Simulation summary

We ran DFT-r2SCAN on Li₅CSe₂ (I4/m, tetragonal) and found that its atomic volume is 16.5 Å³/atom.

When BeSiBN₃ (Cc, monoclinic) is calculated with DFT-r2SCAN, the calculated density is 3.33 g/cc, the energy relative to the most stable decomposition products is 119 meV/atom and the cohesive energy is 6.11 eV/atom.

When GdIrSn (P6̄2m, hexagonal) is calculated with DFT-r2SCAN, the shear modulus is 40.7 GPa and the Young's modulus is 110 GPa.

We ran DFT-PBE on Ta₄OsSiB₂ (I4/mcm, tetragonal) and found that its atomic volume is 13.5 Å³/atom.

We ran DFT-r2SCAN on Lu₃Fe₂Si₃ (Cmcm, orthorhombic) and found that its atomic volume is 17.4 Å³/atom.

We ran DFT-r2SCAN on LiCuGe (F4̄3m, cubic) and found that its atomic volume is 15.3 Å³/atom.

When GaIrO₄ (I4₁md, tetragonal) is calculated with DFT-r2SCAN, the formation enthalpy is -1.35 eV/atom.

We ran r2SCAN+rVV10 on Sn₂SeS₃ (Pm, monoclinic) and found that its theoretical offset of the lowest direct gap above the band gap Eg in a free-standing single layer is 0.08 eV, its monolayer ionization potential is 6.68 eV, its work function difference ΔΦ between the two faces of a free-standing layer is 0.18 eV, its theoretical Eg(monolayer) − Eg(bulk) is 0.11 eV and its areal magnetization of an isolated monolayer is 0 μB per nm².

We ran DFT-r2SCAN on Sr₂HfZrO₆ (C2/m, monoclinic) (remark: the crystal is unstable) and found that its decomposition energy per O₂ released is 11.92 eV per molecule.

We ran DFT-r2SCAN on Dy₂Pd₂Pb (P4/mbm, tetragonal) (remark: 4f moments left out) and found that its magnetic moment per atom is 0.00 Bohr magnetons per atom.

We ran DFT-r2SCAN on CsCuCrF₆ (P4₁, tetragonal) and found that its calculated density is 4.38 g/cc, its energy relative to the most stable decomposition products is -19 meV/atom and its cohesive energy is 4.22 eV/atom.

We ran DFT-r2SCAN on CsAlF4 (P4/mmm) and found that its calculated density is 4.36 g/cc, its energy relative to the most stable decomposition products is 10 meV/atom and its cohesive energy is 4.93 eV/atom.

Experiment gives TaON (P21/c) a volume of 10.66 Å³/atom (diffraction). We ran DFT-HSE06 on TaON (Pca21) and found that its atomic volume is 10.3 Å³/atom.

When CaCdSi₂O₄(OH)₄ (P1, triclinic) is calculated with r2SCAN+rVV10, the atomic volume is 9.5 Å³/atom.

We ran DFT-HSE06 on Li₇Lu₃Cu₂As₆ (P3̄m1, trigonal) and found that its theoretical minimum direct band gap is 1.62 eV.

When Na₂FeS₂ (Ibam, orthorhombic) is calculated with DFT-PBE, the largest site-resolved magnetic moment is 3.12 μB, the Js is 0.00 T and the energy of the lowest non-ferromagnetic order relative to the ferromagnetic state is -14 meV per magnetic atom.

When TlCuHfSe3 (Cmcm) is calculated with an optimally tuned hybrid with spin-orbit coupling, the theoretical Eg is 1.24 eV.

We ran r2SCAN+U on CoWF₆ (R3̄, rhombohedral) and found that its theoretical minimum direct band gap is 2.03 eV.

When SrFeVO₅ (C2/c, monoclinic) is calculated with r2SCAN+U, the calculated density is 4.36 g/cc and the energy relative to the most stable decomposition products is 31 meV/atom.

Experiment gives SnSe (orthorhombic layered (GeS type), Pnma) a band gap of 0.8 eV (single crystal, 300 K, optical reflectance). We ran DFT-HSE06 on β-SnSe and found that its theoretical Eg is 0.48 eV.

When CaRh₄P₂ (Cmmm, orthorhombic) is calculated with r2SCAN+rVV10, the atomic volume is 15.0 Å³/atom.

We ran r2SCAN+rVV10 on Rb₂AgTaS₄ (Fddd, orthorhombic) and found that its formation enthalpy is -1.18 eV/atom.

We ran DFT-HSE06 on Tl₂HgGeO₄ (I4̄2m, tetragonal) and found that its theoretical minimum direct band gap is 1.70 eV.

When antifluorite K₂ReBr₆ is calculated with r2SCAN+rVV10, the shear modulus is 10 GPa and the Young's modulus is 24 GPa.

We ran DFT-PBE on GdPt₇ (Fm3̄m, cubic) and found that its bulk modulus B0 is 201 GPa.

We ran DFT-PBE on Mn₅NiGa₃ (C2/m, monoclinic) and found that its calculated density is 7.75 g/cc, its energy relative to the most stable decomposition products is 65 meV/atom, its cohesive energy is 3.67 eV/atom and its total DOS at the Fermi energy is 0.80 per eV per atom.

We ran r2SCAN+rVV10 on Cs₂RbCl₃ (P4/mmm, tetragonal) and found that its calculated density is 3.89 g/cc, its energy relative to the most stable decomposition products is 5 meV/atom and its cohesive energy is 3.37 eV/atom.

When Bi₂ZnTe₄ (R3m, rhombohedral) is calculated with r2SCAN+rVV10, the calculated density is 6.99 g/cc, the energy relative to the most stable decomposition products is 57 meV/atom and the cohesive energy is 2.69 eV/atom.

When Li5MoAs3 (C2/m) is calculated with DFT-r2SCAN, the formation enthalpy is -0.64 eV/atom.

When NiAs-type TiSb is calculated with DFT-r2SCAN, the calculated density is 6.39 g/cc, the energy relative to the most stable decomposition products is -53 meV/atom, the cohesive energy is 4.18 eV/atom and the total DOS at the Fermi energy is 0.83 per eV per atom.

When LiYGe (P-62m) is calculated with DFT-PBE, the calculated density is 4.54 g/cc, the energy relative to the most stable decomposition products is -81 meV/atom, the cohesive energy is 3.92 eV/atom and the total DOS at the Fermi energy is 0.07 per eV per atom.

When Ti2Ni-type Hf₂Co (non-spin-polarized) is calculated with DFT-r2SCAN, the calculated density is 12.91 g/cc, the cohesive energy is 6.01 eV/atom and the total DOS at the Fermi energy is 0.802 per eV per atom.